DFT results

compound; space group; case; theory; remark; result; measured
hexagonal hafnium diboride; -; -; r²SCAN+D3; -; "length of lattice vector a 3.126 angstrom; unit cell dimension c 3.464 angstrom"; a = 3.133, c = 3.463 Å (polycrystal, 91.4% dense, X-ray diffraction)
ilmenite nickel titanium trioxide; -; -; r²SCAN+D3; the highest polar mode's; TO phonon wavenumber at the Brillouin zone centre 680 cm^-1; -
HgCr2Se4; Fd-3m; -; revTPSS; -; E_f -0.48 eV atom⁻¹; -
B1 barium monosulfide; -; r2SCAN+rVV10 optimized structure; DFT-PBEsol; on the structure from r²SCAN+rVV10, of the electrons alone, at long wavelengths; "index of refraction 2.22; linear birefringence 0.000"; refractive index = 2.155 (at 589 nm, 298 K)